Computed values

Crystal & System & Theory & Volume per atom [Å3/atom] & lab value \\
\hline
ZnSe & biaxial ε$_∥$ = +2%, (111) plane & PET-OMat-S (machine-learned potential) & 24 & unstrained ZnSe (F-43m): volume = 22.76 Å³/atom (diffraction) \\